Calculated properties

Task: estimate the r²SCAN result for Na2BaTa2O7 in I4/mmm.
Answer: energy of formation -2.94 eV per atom

Task: estimate the r2SCANh result for La1 Rh1 Te1 in P6$_{3}$/mmc, hexagonal.
Answer: energy of formation -1.39 eV per atom

Q: What does r²SCAN give for Si1 W1 in P2$_{1}$3, cubic?
A: The energy of formation is -0.16 eV per atom.

Q: What does r2SCAN+U give for Cu3 Fe2 Mg1 O8 in R-3m, rhombohedral?
A: The energy of formation is -1.34 eV per atom.

Task: estimate the r²SCAN result for F6 In1 Li1 Tl2 in Fm-3m, cubic.
Answer: energy of formation -2.56 eV per atom

Q: What does r²SCAN give for BaIn6 in Cmmm?
A: The energy of formation is -0.31 eV per atom.

In the lab, Na3AlH6 (P21/c) shows a formation enthalpy of -238 kJ/mol.
Task: estimate the r²SCAN result for cryolite-type sodium hexahydroaluminate.
Answer: energy of formation -0.27 eV per atom

Task: estimate the r2SCAN+rVV10 result for Cs1 Hg1 Te1 in Immm, orthorhombic.
Answer: energy of formation -0.78 eV per atom

Task: estimate the r2SCAN+U result for Ni2Te3O8 in C2/c.
Answer: energy of formation -1.23 eV per atom

Task: estimate the HSE result for Cd3TeS2 in Fdd2.
Answer: energy of formation -0.69 eV per atom

Task: estimate the r²SCAN result for Ge1 N1 Ti2 in P6$_{3}$/mmc, hexagonal.
Answer: energy of formation -1.28 eV per atom

Task: estimate the r2SCAN+rVV10 result for LiTcO$_{4}$·3H$_{2}$O in P6$_{3}$mc, hexagonal.
Answer: energy of formation -1.37 eV per atom

Q: What does HSE give for Cu2MnGeS4 in Pmn21?
A: The energy of formation is -0.65 eV per atom.

Task: estimate the r2SCAN+rVV10 result for Er1 H1 Pb1 in P-6m2, hexagonal.
Answer: energy of formation -0.67 eV per atom

Q: What does r2SCAN+rVV10 give for In1 Sc1 Te3 in Cmc2$_{1}$, orthorhombic?
A: The energy of formation is -0.91 eV per atom.

Q: What does r²SCAN give for lutetium orthoniobate (LuNbO$_{4}$) in P4/mmm, tetragonal?
A: The energy of formation is -3.17 eV per atom.